First-principles data

* Ag₂TaNbO₆ (space group R3, rhombohedral), +2% biaxial strain in the (0001) plane, other dimensions held: r2SCAN theoretical direct band gap 2.369 eV
* LaLuO₃ (space group P3m1, trigonal), +2% uniaxial strain along [0001], other dimensions held: PBEsol ΔE vs. the undeformed cell 2.320 meV per atom, uniaxial stress (tension positive) 2.928 GPa
* CdHgSTe (space group P3m1, trigonal), +1% biaxial strain in the (0001) plane: PBEsol (remark: without LO-TO splitting) highest optical phonon frequency at Γ 255 1/cm
* Ge₂Si (space group P3m1, trigonal): PBE K0 69 GPa
* Li₂TaNbO₆ (space group Fm3̄m, cubic): MACE-MPA-0 (machine-learned potential) (remark: without LO-TO splitting) highest optical phonon frequency at Γ 957 1/cm
* W₃S₅Se, 2D sheet: GLLB-SC average electron effective mass 0.30 m_0
* Nb2C (space group P-3m1): AM05 (remark: doubtful: it includes the strain energy of another functional's geometry) ΔHf -0.56 eV/atom; vs observed: Nb2C (Mo2C type, hexagonal, P63/mmc): formation enthalpy = -190 kJ/mol (298 K)
* In2AlP2As (space group P-3m1), on the lattice of In2GaP2As: LDA average DOS within approximately ±0.2 eV of the Fermi level 0.439 states/eV per atom
* V₄S₃Se₂Te₃ (space group P3m1, trigonal): PBE+D3(BJ) volume per atom 19.6 Å3/atom
* GeTiO4 (space group P312), +1% biaxial strain in the (0001) plane: WC theoretical band gap 3.95 eV
* Al₇P₄As₂Sb (space group P1, triclinic), on the lattice of Ga7P4As2Sb: PBEsol (remark: doubtful) average electron effective mass 0.32 m_0
* zinc blende AlAs (space group F4̄3m, cubic): PBE+D3(BJ) (remark: without LO-TO splitting) highest optical phonon frequency at Γ 359 1/cm; vs observed: highest zone-centre phonon = 363 cm⁻¹ (zinc blende, Raman)
* Co2GeSi (space group P21), +2.4% uniaxial strain along [001]: r2SCAN theoretical band gap 0.00 eV
* Mg₂AsF (space group R3m, rhombohedral): PBE ΔHf -1.34 eV/atom
* open-framework Si (Si24): LDA theoretical direct band gap 0.515 eV; vs observed: smallest direct gap = 1.51 eV (single crystal, optical absorption)
* WVS4 (space group R3m), on the lattice of WMoS4: PBE+D3(BJ) mean nearest-neighbour (NN) spacing 2.377 angstrom, average distance from the V site to its 6 nearest neighbors 2.347 angstrom
* In₃GaSe₃S (space group P3m1, trigonal), +1% biaxial strain in the (0001) plane: PBE+D3(BJ) ΔE vs. the undeformed cell 1.246 meV per atom, average of the two in-plane principal stresses (tension taken as positive) 0.813 GPa
* Zn2Al2O5 (space group P63/mmc), at 12 GPa: r2SCAN average electron effective mass 0.36 m_0
* TeTiO₄ (space group Cmmm, orthorhombic): LDA+U harmonic average of the effective mass of holes over crystal directions 2.050 m_0
* Ba2CaTi3O9 (space group P4/mmm): LDA theoretical band gap 1.66 eV
* Nd₂Li₃Ag (space group R3̄m, rhombohedral), +3% uniaxial strain along [0001]: PBEsol a 5.513 angstrom, unit cell dimension c 15.33 angstrom, D_calc 5.152 g/cm³, mean nearest-neighbour (NN) spacing 2.955 angstrom, minimum distance from Ag to its nearest neighbors 3.010 angstrom, largest Ag–ligand distance in the first coordination shell 3.225 angstrom
* CrZrCN (space group R3m, rhombohedral), -1.5% biaxial strain in the (0001) plane: PBEsol (remark: not the ground state) strain component in the direction normal to (0001) 0.976 %
* Ba2CoReO6 (space group Fm-3m): PBE+U magnetic moment per atom 0.20 μ_B/atom
* ZrGeTiSiSe₈ (space group I4̄m2, tetragonal), at 10 GPa: PW91 volume per atom 23.9 Å3/atom